DFT results

formula  symmetry  system  method  remark  result  expt.
tetragonal Al<sub>4</sub>PtIr<sub>3</sub>  P4/mmm, no. 123  neutral H interstitial, 32-atom supercell  PBEsol  -  density of states N(E) averaged over approximately E<sub>F</sub> ± 0.4 eV 0.208 states/eV per atom  -
FeB-type lanthanum monosilicide(001) surface  Pnma, no. 62  film thickness 12.0 Å  PBEsol  -  calculated electronic band gap 0.00 eV  bulk LaSi (Pnma): band gap 0 eV (a metal, no gap)
Zr2Pt2GaAl  P-6m2  neutral Ga-on-Zr antisite, 36-atom cell, from the pure elements  optB88-vdW  doubtful: it includes the strain energy of another functional's geometry  ΔE<sub>f</sub> 1.44 eV  -
La<sub>3</sub>Ba  -  (11-20) film, ca. 11 Å thick, outermost barium exchanged for calcium  HSE12s  -  calculated electronic band gap 0.00 eV  -
Ta3Sn  Pm-3n  Cr substituting for Sn, 1 in 8  r2SCAN  -  ΔE<sub>sub</sub> 0.80 eV  -
orthorhombic Ta<sub>5</sub>Ti<sub>5</sub>Si<sub>6</sub>  Amm2, no. 38  -  r2SCAN  -  density of states N(E) averaged over approximately E<sub>F</sub> ± 0.4 eV 0.664 states/eV per atom  -
orthorhombic RbCsC<sub>2</sub>O<sub>2</sub>  Cmcm, no. 63  -  r2SCAN  -  atomic volume 20.1 A^3/atom  -
TiMnSe4  C2/m  -  HSE06  -  calculated electronic band gap 0.00 eV  -